{"compound": "monoclinic C₄H₈N₂O₆U", "space_group": "No. 15", "method": "HSE06", "high-frequency dielectric constant": 2.84, "refractive index (RI)": 1.69, "refractive index anisotropy (Δn)": 0.216, "normal-incidence reflectivity from ε∞": 0.065, "clamped-ion polarisability [Å³ per formula unit]": 18.5}
{"compound": "monoclinic V₂Se₉", "space_group": "No. 15", "method": "r2SCAN+rVV10 and PBEsol+U", "high-frequency dielectric constant": 10.0, "ε_ion": 3.25, "refractive index (RI)": 3.17, "refractive index anisotropy (Δn)": 0.797, "normal-incidence reflectivity from ε∞": 0.271, "clamped-ion polarisability [Å³ per formula unit]": 48.5}
{"compound": "3R-YCuO₂", "method": "r2SCAN", "high-frequency dielectric constant": 4.63, "ε_ion": 5.71, "refractive index (RI)": 2.15, "refractive index anisotropy (Δn)": 0.157, "normal-incidence reflectivity from ε∞": 0.134, "clamped-ion polarisability [Å³ per formula unit]": 8.01}
{"compound": "monoclinic GaRuO₄", "space_group": "No. 14", "method": "r2SCAN and PBEsol+U", "high-frequency dielectric constant": 11.8, "ε_ion": 18.4, "refractive index (RI)": 3.43, "refractive index anisotropy (Δn)": 0.537, "normal-incidence reflectivity from ε∞": 0.301, "clamped-ion polarisability [Å³ per formula unit]": 11.6}
{"compound": "M-type gadolinium orthotantalate", "space_group": "No. 15", "method": "PBEsol", "high-frequency dielectric constant": 4.91, "ε_ion": 15.5, "refractive index (RI)": 2.22, "refractive index anisotropy (Δn)": 0.133, "normal-incidence reflectivity from ε∞": 0.143, "clamped-ion polarisability [Å³ per formula unit]": 10.1}
{"compound": "tetragonal LaAgTiO₄", "space_group": "No. 129", "method": "HSE06", "high-frequency dielectric constant": 4.75, "refractive index (RI)": 2.18, "refractive index anisotropy (Δn)": 0.035, "normal-incidence reflectivity from ε∞": 0.138, "clamped-ion polarisability [Å³ per formula unit]": 12.4}
{"compound": "orthorhombic LaMg₂VN₄", "space_group": "No. 31", "method": "HSE06", "high-frequency dielectric constant": 5.57, "refractive index (RI)": 2.36, "refractive index anisotropy (Δn)": 0.166, "normal-incidence reflectivity from ε∞": 0.164, "clamped-ion polarisability [Å³ per formula unit]": 16.2}
{"compound": "monoclinic TiSn₆F₁₆", "space_group": "No. 15", "method": "HSE06", "high-frequency dielectric constant": 3.13, "refractive index (RI)": 1.77, "refractive index anisotropy (Δn)": 0.054, "normal-incidence reflectivity from ε∞": 0.077, "clamped-ion polarisability [Å³ per formula unit]": 36.4}
{"compound": "Ba7Sn(BO3)6", "space_group": "R-3", "method": "r2SCAN", "high-frequency dielectric constant": 3.11, "ε_ion": 8.39, "refractive index (RI)": 1.76, "refractive index anisotropy (Δn)": 0.006, "normal-incidence reflectivity from ε∞": 0.076, "clamped-ion polarisability [Å³ per formula unit]": 46.9}
{"compound": "orthorhombic SrGa₂B₂O₇", "space_group": "No. 63", "method": "HSE06", "high-frequency dielectric constant": 2.90, "refractive index (RI)": 1.70, "refractive index anisotropy (Δn)": 0.071, "normal-incidence reflectivity from ε∞": 0.068, "clamped-ion polarisability [Å³ per formula unit]": 13.0}
{"compound": "rhombohedral IrTe₆I₃", "space_group": "No. 167", "method": "r2SCAN and r2SCAN+rVV10", "high-frequency dielectric constant": 12.4, "ε_ion": 12.1, "refractive index (RI)": 3.51, "refractive index anisotropy (Δn)": 0.972, "normal-incidence reflectivity from ε∞": 0.310, "clamped-ion polarisability [Å³ per formula unit]": 65.0}
{"compound": "1T-zirconium(IV) selenide", "space_group": "No. 164", "method": "r2SCAN and r2SCAN+rVV10", "high-frequency dielectric constant": 10.6, "ε_ion": 29.5, "refractive index (RI)": 3.26, "refractive index anisotropy (Δn)": 1.012, "normal-incidence reflectivity from ε∞": 0.282, "clamped-ion polarisability [Å³ per formula unit]": 14.0}
{"compound": "Sr2BiVO6", "space_group": "Cmc21", "method": "r2SCAN", "high-frequency dielectric constant": 3.64, "ε_ion": 7.93, "refractive index (RI)": 1.91, "refractive index anisotropy (Δn)": 0.159, "normal-incidence reflectivity from ε∞": 0.097, "clamped-ion polarisability [Å³ per formula unit]": 18.5}
{"compound": "La6Al2SiS14", "space_group": "P3", "method": "r2SCAN", "high-frequency dielectric constant": 6.17, "ε_ion": 10.2, "refractive index (RI)": 2.48, "refractive index anisotropy (Δn)": 0.053, "normal-incidence reflectivity from ε∞": 0.181, "clamped-ion polarisability [Å³ per formula unit]": 81.6}
{"compound": "monoclinic nickel metasilicate (NiSiO₃)", "space_group": "No. 15", "method": "HSE06", "high-frequency dielectric constant": 3.12, "refractive index (RI)": 1.77, "refractive index anisotropy (Δn)": 0.046, "normal-incidence reflectivity from ε∞": 0.077, "clamped-ion polarisability [Å³ per formula unit]": 5.31}
{"compound": "calcium monocarboaluminate (Ca₄Al₂(CO₃)(OH)₁₂·5H₂O)", "method": "HSE06", "high-frequency dielectric constant": 2.42, "refractive index (RI)": 1.56, "refractive index anisotropy (Δn)": 0.029, "normal-incidence reflectivity from ε∞": 0.047, "clamped-ion polarisability [Å³ per formula unit]": 31.8}
{"compound": "K2AgP", "space_group": "Cmcm", "method": "r2SCAN and r2SCAN+rVV10", "high-frequency dielectric constant": 5.96, "ε_ion": 4.20, "refractive index (RI)": 2.44, "refractive index anisotropy (Δn)": 0.593, "normal-incidence reflectivity from ε∞": 0.175, "clamped-ion polarisability [Å³ per formula unit]": 16.3}
{"compound": "Y2WO6", "space_group": "P212121", "method": "HSE06", "high-frequency dielectric constant": 4.06, "refractive index (RI)": 2.01, "refractive index anisotropy (Δn)": 0.029, "normal-incidence reflectivity from ε∞": 0.113, "clamped-ion polarisability [Å³ per formula unit]": 14.1}
{"compound": "4H-zinc monoselenide", "lab value": "ZnSe (F-43m): electronic permittivity 5.7, refractive index 2.4 (mean value)", "method": "r2SCAN", "high-frequency dielectric constant": 6.35, "ε_ion": 3.01, "refractive index (RI)": 2.52, "refractive index anisotropy (Δn)": 0.008, "normal-incidence reflectivity from ε∞": 0.187, "clamped-ion polarisability [Å³ per formula unit]": 6.96}
{"compound": "monoclinic NaAl(AsO₄)F", "space_group": "No. 15", "lab value": "refractive index 1.673 (durangite, natural mineral), size of the birefringence 0.05 (durangite, single crystal, at 589 nm)", "method": "r2SCAN", "high-frequency dielectric constant": 2.67, "ε_ion": 4.53, "refractive index (RI)": 1.63, "refractive index anisotropy (Δn)": 0.034, "normal-incidence reflectivity from ε∞": 0.058, "clamped-ion polarisability [Å³ per formula unit]": 7.55}
{"compound": "paraelectric SbSI", "space_group": "Pnma", "lab value": "SbSI (phase not stated): electronic permittivity 10 (along c, 295 K), refractive index 3.2 (single crystal, middle principal value, typical value)", "method": "r2SCAN and r2SCAN+rVV10", "high-frequency dielectric constant": 9.05, "ε_ion": 113, "refractive index (RI)": 3.01, "refractive index anisotropy (Δn)": 0.949, "normal-incidence reflectivity from ε∞": 0.251, "clamped-ion polarisability [Å³ per formula unit]": 15.7}
{"compound": "Ni2In-type calcium difluoride", "lab value": "CaF2 (Fm-3m): electronic permittivity 2.05, refractive index 1.433 (powder, at 589 nm, grain immersion), size of the birefringence 0.0025 (evaporated film, from columnar microstructure, optic axis normal to film)", "method": "HSE06", "high-frequency dielectric constant": 2.32, "refractive index (RI)": 1.52, "refractive index anisotropy (Δn)": 0.051, "normal-incidence reflectivity from ε∞": 0.043, "clamped-ion polarisability [Å³ per formula unit]": 2.63}
{"compound": "AlPS4", "space_group": "P-42c", "method": "HSE06", "high-frequency dielectric constant": 4.02, "refractive index (RI)": 2.00, "refractive index anisotropy (Δn)": 0.050, "normal-incidence reflectivity from ε∞": 0.112, "clamped-ion polarisability [Å³ per formula unit]": 17.3}
{"compound": "monoclinic AgBi₂Se₃F", "space_group": "No. 11", "method": "r2SCAN", "high-frequency dielectric constant": 14.1, "refractive index (RI)": 3.75, "refractive index anisotropy (Δn)": 0.837, "normal-incidence reflectivity from ε∞": 0.335, "clamped-ion polarisability [Å³ per formula unit]": 33.6, "maximum polar-mode LO frequency ωLO [cm-1]": 260}